First-principles data

Y$_3$PdIn$_2$Al$_3$ (P-62m, hexagonal) by HSE06 → density of states within about 0.2 eV of the Fermi energy 0.243 states/eV per atom
Cs4TeSeS4 (Cm) by PBEsol → aggregate compressional wave velocity V$_P$ 2.504 km/s, transverse sound velocity v$_t$ of the polycrystalline aggregate 1.443 km/s, Θ$_D$ (elastic) 147.6 K
ordered PbS$_{0.75}$Te$_{0.25}$ (Amm2, orthorhombic) by r²SCAN → calculated direct gap E$_g$,dir 0.717 eV
Rb$_5$AgC$_2$O$_6$F$_2$ (Pm, monoclinic) by SevenNet-l3i5 (machine-learned potential) → ΔE$_f$ -1.77 eV/atom
NbPt$_2$ (Immm, orthorhombic) by HSE06 → calculated E$_g$ 0.00 eV
YVO4 (Cmcm) by PET-OMat-S (machine-learned potential) → V/N 15.6 Å³ per atom [experiment: YVO4 (I41/amd): volume 13.28 Å³/atom (diffraction)]
Ge$_2$N$_2$O (Cmc2$_1$, orthorhombic), +3% uniaxial strain along [010], other dimensions held by PBEsol → E(ε) − E(0) 5.922 meV per atom, axial stress under uniaxial loading (tensile positive) 4.639 GPa
CuScCl$_4$ (I-4, tetragonal) by PBEsol → static dielectric constant 5.3
SrMgCu2Zn2 (P-3m1) by r²SCAN → calculated density 5.289 g/cm³, ⟨d$_{NN}$⟩ 2.692 Å, lattice parameter along the a axis 4.322 Å, lattice parameter c 7.176 Å, average Cu-site bond length (7 nearest neighbors) 2.631 Å
CaGa$_2$SiN$_4$ (I-42m, tetragonal), at 6 GPa by r²SCAN → calculated direct gap E$_g$,dir 2.744 eV
K$_2$MgSnSe$_4$ (I-4, tetragonal) by PBEsol → lowest zone-center optical phonon frequency (negative if imaginary) 43.12 cm^-1, ε$_∞$ (isotropic average) 5.075, mean long-wavelength refractive index 2.253, n$_e$ − n$_o$ -0.072
ordered Mg$_{0.25}$Hg$_{0.125}$Zn$_{0.625}$Se (P3m1, trigonal), +3% uniaxial strain along [11-20] by SevenNet-0 (machine-learned potential) (remark: without LO-TO splitting) → highest phonon wavenumber at q = 0 (without LO–TO splitting) 276 cm^-1